First-principles data

formula	symmetry	system	experiment	theory	atomic volume [Å³/atom]
SiO₂	P6₃22, No. 182	-1.5% biaxial strain in the (11-20) plane	unstrained SiO2 (P3221): volume 12.56 Å³/atom (diffraction)	r²SCAN	15.0
Nb₃MoO₆	R3, No. 146	+0.5% biaxial strain in the (0001) plane	-	r²SCAN	11.4
LaScIn6	P4/mmm	-	-	SevenNet-l3i5 (machine-learned potential)	25.3
Fe₃N	P6₃22, No. 182	-1% biaxial strain in the (11-20) plane	unstrained Fe3N (P6322): volume 10.58 Å³/atom (diffraction)	GGA-PBEsol	9.6
Ba₂RuTaO₆	Fm3̄m, No. 225	-	-	r²SCAN	13.4
BaSrSnTiO₆	Pmm2, No. 25	-	-	GGA-PBEsol	13.1
Sc4InN5	R-3m	+0.8% biaxial strain in the (0001) plane	-	MACE-MPA-0 (machine-learned potential)	11.9
NbW₂	I4/mmm, No. 139	-	-	GGA-PBEsol	16.2
Ga₂S₂Te	I4/mmm, No. 139	-	-	GGA-PBEsol	19.2
LuNbO₄	P4̄m2, No. 115	at 12 GPa	-	r²SCAN	10.6
Na₂NiV₂O₇	P1, No. 1	-	-	PBE+U	15.3
CdZn₄STe₄	Imm2, No. 44	-	-	MACE-MPA-0+D3(BJ) (machine-learned potential)	27.7
K₂As₂SnS₆	P3̄, No. 147	-1.5% uniaxial strain along [11-20]	unstrained K2As2SnS6 (P-3): volume 25.59 Å³/atom (293 K, diffraction)	GGA-PBEsol	25.1
Cu₂O	Pn3̄m, No. 224	-	volume 12.97 Å³/atom (diffraction)	DFT-LDA	12.4
VSiC₂	P3m1, No. 156	+0.8% biaxial strain in the (0001) plane	-	PET-OMAD-S (machine-learned potential)	10.9
VTaNbC3	C2/m	C2/m order with 56% unlike pairs	-	PET-OMat-S (machine-learned potential)	10.6